Calculated properties

According to HSE06+D3(BJ), V2Pt2S6TeSe (space group Cm) has a volume per atom of 18.3 Å3/atom.
At the OFR2 level, kesterite Cu2ZnGeS4 (space group I-4) shows a volume per atom of 18.3 Å3/atom.
At the PET-OMat-S (machine-learned potential) level, tetragonal SrHfO3 (space group I4/mcm) (+3% biaxial strain in the (100) plane) shows a volume per atom of 14.4 Å3/atom.
At the optB88-vdW level, tetragonal Ta<sub>3</sub>WMo<sub>2</sub> (space group P4/mmm) shows a volume per atom of 16.8 Å3/atom.
According to OFR2, orthorhombic TaZrN<sub>2</sub> (space group Pmc2<sub>1</sub>) has a volume per atom of 13.7 Å3/atom.
According to PBEsol, trigonal Ta<sub>2</sub>NbRh<sub>9</sub> (space group P-3m1) has a volume per atom of 14.2 Å3/atom.
According to r2SCAN, AuGaTe2 (space group P1) (remark: doubtful: it relaxed to a cell whose proportions differ from the given one's by over 8%) has a volume per atom of 31.1 Å3/atom.
According to r2SCAN, ThCr2Si2-type SrCo<sub>2</sub>Si<sub>2</sub> (space group I4/mmm) has a volume per atom of 16.5 Å3/atom.
At the PBEsol level, tetragonal CoNiGa<sub>2</sub> (space group P4/mmm) shows a volume per atom of 11.7 Å3/atom.
According to PET-OMAD-S+D3(BJ) (machine-learned potential), trigonal SnInPSe (space group P3m1) has a volume per atom of 25.3 Å3/atom.
At the r2SCAN level, zincblende magnesium selenide (+1.5% (001) biaxial strain) shows a volume per atom of 26.5 Å3/atom.
According to r2SCAN+SOC, TiMoRuPt (space group Ama2) has a volume per atom of 15.1 Å3/atom.
According to PBEsol, Hf2TiMnAl3 (space group P6mm) (-2% uniaxial strain along [11-20]) has a volume per atom of 16.1 Å3/atom.
According to PBEsol, trigonal Ga<sub>6</sub>PAs<sub>2</sub>Sb<sub>3</sub> (space group P3m1) has a volume per atom of 25.1 Å3/atom.
At the HSE06 level, tetragonal BaPt<sub>2</sub>Li<sub>4</sub> (space group I4/mmm) shows a volume per atom of 17.6 Å3/atom.
At the r2SCAN+rVV10 level, orthorhombic perovskite MgTiO3 (space group Pnma) shows a volume per atom of 9.8 Å3/atom. In the lab, MgTiO3 (R-3) shows a volume of 10.25 Å³/atom (diffraction).